Compound	Symmetry	System	Functional	Result	measured
Heusler FeCo<sub>2</sub>Ga	-	pressure: 1.5 GPa	r2SCAN meta-GGA	V/N 11 Å^3/atom	FeCo2Ga (Fm-3m) at ambient pressure: volume = 11.80 Å³/atom (diffraction)
iron titanium silicide (FeTi<sub>2</sub>Si<sub>2</sub>)	P4/mbm, no. 127	+1.5% (100) biaxial strain, out-of-plane dimension fixed	DFT (PBEsol)	computed E<sub>gap</sub> 0.0 eV	-